First-principles data

Task: estimate the PBEsol result for PbZn5Se6 (P3m1) (on the lattice of PbZn5S6) (remark: doubtful: the gap is so narrow that the bands may be inverted).
Answer: reciprocal of the direction-averaged inverse hole effective mass 0.456 mₑ

Task: estimate the SOGGA result for Mn2FePtNi2 (P3m1, no. 156).
Answer: mean density of states in a window of roughly ±0.2 eV centred on E_F 1.199 states/eV per atom, spin polarisation of the electronic states near the Fermi level -7.93 % and maximum local spin moment 3.257 μ_B

Q: What does MVS give for Ti2FeIr2CoAl2 (P-4m2) (remark: doubtful)?
A: The magnetic moment is 0.0 Bohr magnetons per atom.

Q: What does HSE06 give for CoB (I4_1/amd, no. 141) (-0.5% biaxial strain in the (001) plane)?
A: The volume per atom is 7 Å3/atom.
Measurements on unstrained CoB (Pnma) find a volume of 7.86 Å³/atom (diffraction).

Q: What does PBEsol+DMFT give for Fe4C3O (R-3m, no. 166)?
A: The largest screened d-shell local moment in the paramagnetic phase is 1.315 μ_B, the highest instantaneous on-site magnetic moment of the d electrons is 2.131 μ_B and the quasiparticle mass renormalisation is 2.570.

Task: estimate the mBEEF result for MgBeSi2As4 (I-4, no. 82) (-3% biaxial strain in the (001) plane, other dimensions held).
Answer: theoretical direct gap E_g,dir 1.595 eV

Task: estimate the r²SCAN result for Ta2SC (P63/mmc).
Answer: ρ 12.29 g/cc, mean nearest-neighbor separation 2.304 angstrom, lattice constant a 3.320 angstrom, cell parameter along the c axis 11.49 angstrom and mean distance d_avg of the 3 nearest atoms from the Ta site 2.194 angstrom

Task: estimate the BEEF-vdW result for RbKSc2P2O (I4mm, no. 107).
Answer: volume per atom 23 Å3/atom

Q: What does PET-OMAD-S (machine-learned potential) give for Pt7Si (Fm-3m, no. 225)?
A: The bulk modulus is 253 GPa.

Task: estimate the SevenNet-0 (machine-learned potential) result for Pt2Cu3 (I4/mmm, no. 139).
Answer: softest optical mode frequency at q = 0 (negative if unstable) 68.99 cm^-1

Q: What does PBEsol give for Sr6ZnAl (Cmmm, no. 65)?
A: The mean density of states in a window of roughly ±0.2 eV centred on E_F is 0.833 states/eV per atom.

Q: What does r²SCAN+rVV10 give for MoSn2S2Se4 (P3m1)?
A: The theoretical band-gap energy is 0.0 eV.

Q: What does rev-vdW-DF2 give for NbSnPt2S8 (C2/m, no. 12)?
A: The mean density of states in a window of roughly ±0.4 eV centred on E_F is 0.219 states/eV per atom.

Task: estimate the GFN1-xTB (tight binding) result for In4Al2P5As (P3m1).
Answer: volume per atom 25 Å3/atom

Q: What does evGW0@r²SCAN give for Y3GaAl3P7 (R3m) (on the lattice of In3GaAl3P7)?
A: The theoretical direct gap E_g,dir is 1.835 eV.

Q: What does r²SCAN give for In3Ga3N3PAs2 (P1, no. 1) (at 1.5 GPa)?
A: The volume per atom is 18 Å3/atom.

Q: What does HSE06 give for Ba2PbTe3 (P-3m1) (+2% biaxial strain in the (0001) plane) (remark: doubtful: two programs disagree under PBEsol)?
A: The reciprocal of the direction-averaged inverse hole effective mass is 0.629 mₑ.

Q: What does PET-OMat-S (machine-learned potential) give for EuNi (Cmcm, no. 63)?
A: The bulk modulus is 44 GPa.

Q: What does PBEsol give for CaPd5AlGa (Cmcm, no. 63)?
A: The mean density of states in a window of roughly ±0.4 eV centred on E_F is 0.342 states/eV per atom and the relative energy vs. I4mm ordering is -0.041 meV/atom.

Q: What does HSE06 give for PtTiGeSi (P4mm, no. 99)?
A: The formation energy from the elements is -0.5 eV/atom.

Q: What does PBEsol give for NiPd7B4 (Cm) (-1.6% uniaxial strain along [001])?
A: The volume per atom is 12 Å3/atom.

Q: What does MACE-MPA-0 (machine-learned potential) give for Ag2ScGaS4 (I-42m)?
A: The elastic tensor component C44 is 19.07 GPa, the Poisson's ratio (Hill) is 0.391, the polycrystalline longitudinal sound velocity is 4.198 km/s, the v_t (polycrystal) is 1.773 km/s and the Debye characteristic temperature from elastic data is 208.7 K.

Q: What does PBEsol give for Ni7Pt (P4/mmm)?
A: The formation energy from the elements is 0.0 eV/atom.

Q: What does HSE06 give for CsAuSe2 (P4/mbm, no. 127) (at 1 GPa)?
A: The electron band mass is 0.51 mₑ.

Q: What does HSE06 give for Pd2S3 (R-3m, no. 166)?
A: The theoretical band-gap energy is 0.0 eV.

Task: estimate the r²SCAN result for MgV3Fe8 (R3m, no. 160) (on the lattice of MgTa3Fe8) (remark: doubtful).
Answer: magnetic moment 1.3 Bohr magnetons per atom

Task: estimate the MACE-MPA-0 (machine-learned potential) result for HgCoS2 (R-3m) (remark: doubtful: it relaxed to a cell whose proportions differ from the given one's by over 8%; without LO-TO splitting).
Answer: highest phonon wavenumber at q = 0 (without LO–TO splitting) 299 cm^-1

Q: What does PBEsol give for MoAu3 (Pmmn, no. 59)?
A: The magnetic moment is 0.2 Bohr magnetons per atom.

Task: estimate the HISS result for C4H12Br4CuN2 (C2/c, no. 15) (at 9 GPa).
Answer: magnetic moment 0.0 Bohr magnetons per atom

Q: What does HSE06 give for Sr2CuPd3P4 (P-4m2, no. 115)?
A: The mean density of states in a window of roughly ±0.2 eV centred on E_F is 0.301 states/eV per atom.

Q: What does PET-OMat-S (machine-learned potential) give for TlCaSbCl6 (P312, no. 149)?
A: The bulk modulus is 14 GPa.

Q: What does optB88-vdW give for InSb2Se4 (Cm, no. 8) (Cm order) (remark: doubtful: it includes the strain energy of another functional's geometry)?
A: The E − E(C2/m order, 40% unlike pairs) is 4.042 meV/atom.